Simulation summary

Ni₂Pt₃ (C2/m, monoclinic); DFT-r2SCAN; largest local moment 0.97 μB; net magnetization 0.51 T; magnitude of the spin polarization at the Fermi level 65 %; energy of the lowest non-ferromagnetic order relative to the ferromagnetic state 54 meV per magnetic atom
CuV₃O₈ (P-1, triclinic); DFT-r2SCAN; largest local moment 0.69 μB; net magnetization 0.00 T; energy of the lowest non-ferromagnetic order relative to the ferromagnetic state -34 meV per magnetic atom
LiMn₃Te₄ (P-43m, cubic); DFT-r2SCAN; largest local moment 4.36 μB; net magnetization 0.66 T; magnitude of the spin polarization at the Fermi level 100 %; energy of the lowest non-ferromagnetic order relative to the ferromagnetic state 11 meV per magnetic atom
LiMn₂Te₃ (R3m, rhombohedral); DFT-r2SCAN (remark: the magnetic order is undecided); largest local moment 4.29 μB; net magnetization 0.29 T; magnitude of the spin polarization at the Fermi level 100 %
V₆PtBe (Pm-3, cubic); DFT-r2SCAN (remark: the magnetic order is undecided); largest local moment 0.19 μB; net magnetization 0.00 T; magnitude of the spin polarization at the Fermi level 0.00 %; energy of the lowest non-ferromagnetic order relative to the ferromagnetic state 0.0 meV per magnetic atom
LiTiO₂ (Fddd, orthorhombic); r2SCAN+U; largest local moment 0.65 μB; net magnetization 0.00 T; energy of the lowest non-ferromagnetic order relative to the ferromagnetic state -33 meV per magnetic atom
BiMnO₃ (Cc, monoclinic); r2SCAN+U; largest local moment 3.47 μB; net magnetization 0.75 T; magnitude of the spin polarization at the Fermi level 100 %; energy of the lowest non-ferromagnetic order relative to the ferromagnetic state 56 meV per magnetic atom; vs measured: BiMnO3 (monoclinic distorted perovskite, C2/c): saturation moment per atom 0.72 μB (ceramic, 5 K, magnetometry); BiMnO3 (monoclinic perovskite, C2): ordered moment 3.2 μB (for Mn, 20 K, neutron powder diffraction)
Mn₃Fe₄Co₈Zn (Pm-3m, cubic); DFT-r2SCAN; largest local moment 3.20 μB; net magnetization 2.11 T; magnitude of the spin polarization at the Fermi level 53 %; energy of the lowest non-ferromagnetic order relative to the ferromagnetic state 243 meV per magnetic atom